{"compound": "tetragonal N2NiPtSr4Zn2", "space_group": "No. 139", "method": "HSE06", "volume [Å3/atom]": 21.9}
{"compound": "cubic PbZn3S4 (lead zinc sulfide)", "space_group": "No. 215", "method": "MACE-MPA-0 (machine-learned potential)", "stiffness matrix element C11 [GPa]": 64.81, "stiffness matrix element C12 [GPa]": 40.24, "stiffness matrix element C44 [GPa]": -6.57}
{"compound": "orthorhombic Ag3As (silver arsenide)", "space_group": "No. 59", "method": "HSE06", "formation energy [eV per atom]": 0.05}
{"compound": "cubic Mg-Y-Rh-Cu compound MgYRhCu", "space_group": "No. 216", "method": "HSE06", "DOS within ~0.2 eV of E_F [states/eV per atom]": 0.490, "average band velocity magnitude at E_F [10⁵ m/s]": 6.568}
{"compound": "trigonal GePb2Se2Te", "space_group": "No. 156", "method": "LDA", "volume [Å3/atom]": 26.9}
{"compound": "cinnabar-type HgTe", "system": "shear strain of +2.4% between the [11-20] and [0001] directions", "method": "optB88-vdW", "energy relative to the unstrained structure [meV atom⁻¹]": 0.901, "stress in shear [GPa]": 0.363}
{"compound": "PdZn3", "space_group": "I4/mmm", "method": "N12", "volume [Å3/atom]": 14.0}
{"compound": "trigonal Bi3Ni4PTe4", "space_group": "No. 156", "method": "rVV10", "DOS within ~0.4 eV of E_F [states/eV per atom]": 0.517, "Voigt–Reuss–Hill shear modulus [GPa]": 16.96, "E_Hill [GPa]": 45.36, "stiffness matrix element C11 [GPa]": 89.08, "stiffness matrix element C12 [GPa]": 38.18, "stiffness matrix element C13 [GPa]": 31.83}
{"compound": "tetragonal MgGa2Te4 (magnesium gallium telluride)", "space_group": "No. 111", "method": "HSE06", "formation energy [eV per atom]": -0.59}
{"compound": "half-Heusler CoSbTi", "space_group": "No. 216", "system": "ε = -3% along [110], all other strain components zero", "method": "PBEsol", "energy relative to the unstrained structure [meV atom⁻¹]": 12.79, "uniaxial stress σ (positive in tension) [GPa]": -8.538}
{"compound": "trigonal Mg-La-Ni-Zn compound MgLaNi2Zn2", "space_group": "No. 164", "method": "r2SCAN", "density [g cm⁻³]": 6.454, "nearest-neighbor distance averaged over all atoms [Å]": 2.631, "a-axis lattice constant [Å]": 4.245, "c-axis length [Å]": 6.783, "Ni-site bond length averaged over the 10 nearest neighbours [Å]": 2.788}
{"compound": "LaIrAsO", "space_group": "P4/nmm", "method": "HSE06", "calculated band gap [eV]": 0.00}
{"compound": "HfTi3C2", "space_group": "Pm", "method": "r²SCAN+SOC", "volume [Å3/atom]": 14.0}
{"compound": "alpha-NbPd3", "system": "biaxially strained by -1% in the (110) plane", "method": "r²SCAN-L", "volume [Å3/atom]": 15.4, "experiment": "unstrained NbPd3 (I4/mmm): volume 15.01 Å³/atom (diffraction)"}
{"compound": "rhombohedral CuGePSe", "space_group": "No. 160", "method": "r2SCAN", "remark": "doubtful; metallic, and in good metals electrons carry most of the heat; the lattice part leaves out scattering by electrons, so may be too high", "κ_L along the c axis at room temperature [W/mK]": 12.90}
{"compound": "hexagonal-diamond Ge", "space_group": "No. 194", "system": "ε = +2% along [1-100], all other strain components zero", "method": "optB88-vdW", "softest optical mode frequency at q = 0 (negative if unstable) [1/cm]": 48.57}
{"compound": "trigonal ordered GaAs0.5Sb0.5", "space_group": "No. 156", "system": "[11-20] axis strained uniaxially by +1.2%", "method": "HSE06", "energy relative to the unstrained structure [meV atom⁻¹]": 1.317, "uniaxial stress σ (positive in tension) [GPa]": 1.283}
{"compound": "MgBi2O6", "space_group": "P42/mnm", "system": "+1% uniaxial strain along [001]", "method": "N12", "softest optical mode frequency at q = 0 (negative if unstable) [1/cm]": 54.33}
{"compound": "ilmenite-type MnO3Sn", "space_group": "No. 148", "method": "rigid-ion Morse (force field)", "remark": "not the ground state", "softest optical mode frequency at q = 0 (negative if unstable) [1/cm]": 152.2}
{"compound": "hexagonal BrF2Rb", "space_group": "No. 194", "method": "HSE06", "a-axis lattice constant [Å]": 4.592, "c-axis length [Å]": 12.24, "density [g cm⁻³]": 3.020, "nearest-neighbor distance averaged over all atoms [Å]": 2.188, "min. Br–1NN distance [Å]": 1.960, "first-shell Br bond distance (max.) [Å]": 1.960}
{"compound": "cubic Ag-Al compound Ag7Al", "space_group": "No. 225", "method": "HSE06", "calculated band gap [eV]": 0.00}
{"compound": "rhombohedral F3Li3MoO3", "space_group": "No. 146", "method": "HSE06", "calculated band gap [eV]": 5.62}
{"compound": "cubic Cs2KAgF6 (cesium potassium silver fluoride)", "space_group": "No. 225", "method": "rev-vdW-DF2", "remark": "doubtful: a missing or small moment may come from starting with too little spin, or none", "DOS within ~0.2 eV of E_F [states/eV per atom]": 1.037}
{"compound": "triclinic NO2", "space_group": "No. 2", "system": "P = 8 GPa", "method": "optB86b-vdW", "volume [Å3/atom]": 9.8, "experiment": "NO2 (P21/c) at ambient pressure: volume 13.54 Å³/atom (228 K, diffraction)"}
{"compound": "tetragonal CuN2P", "space_group": "No. 122", "method": "PET-OMat-S (machine-learned potential)", "κ_l,avg (300 K) [W/mK]": 10.20, "κ_L (⊥ c, 300 K) [W/mK]": 8.652, "κ_L along the c axis at room temperature [W/mK]": 13.30, "directionally averaged lattice thermal conductivity at room temperature without isotope scattering [W/mK]": 10.23}
{"compound": "tetragonal Y-Pd-Cu compound Y3PdCu2", "space_group": "No. 123", "method": "HSE06", "bulk modulus [GPa]": 75}
{"compound": "HgIn2SeTe3", "space_group": "P1", "method": "r²SCAN+rVV10", "calculated minimum vertical band gap [eV]": 0.899}
{"compound": "Zr3TiSe8", "space_group": "Cm", "method": "PBEsol", "formation energy [eV per atom]": -1.23}
{"compound": "tetragonal AsLa2S", "space_group": "No. 123", "method": "PET-OMAD-S (machine-learned potential)", "stiffness matrix element C44 [GPa]": 8.95, "VRH Poisson's ratio": 0.355, "longitudinal acoustic velocity (polycrystalline average) [km s⁻¹]": 4.176, "aggregate shear-wave velocity V_S [km s⁻¹]": 1.982, "elastic Debye temperature θ_D [K]": 221.7}
{"compound": "tetragonal MgAgVO4 (magnesium silver vanadium oxide)", "space_group": "No. 82", "method": "MN15-L", "average electron effective mass [mₑ]": 0.87}
{"compound": "cubic Mn-Fe-Ga compound MnFeGa2", "space_group": "No. 225", "method": "r2SCAN", "density [g cm⁻³]": 7.668, "nearest-neighbor distance averaged over all atoms [Å]": 2.601, "a-axis lattice constant [Å]": 6.007, "Ga-site bond length averaged over the 8 nearest neighbours [Å]": 2.601}
{"compound": "rhombohedral Al3As5BIn", "space_group": "No. 160", "method": "HSE06", "calculated minimum vertical band gap [eV]": 0.222}